Simulation summary

Compound, Space group, Case, Functional, Theoretical band gap [eV], expt.
zinc-blende SiC, -, shear strain of +2.4% between the [001] and [110] directions, r²SCAN, 1.6, "unstrained SiC (β (cubic, 3C), F-43m): band gap = 2.3 eV"
rhombohedral Mg4CePtAg2, R-3m, [11-20] axis strained uniaxially by -1.5%, PBEsol, 0.0, -
tetragonal SnMgO2, P4/nmm, -, HSE06@PBE, 2.1, -
rock-salt CaTe, Fm-3m, -, GW (G₀W₀@LDA), 2.6, optical gap = 4.1 eV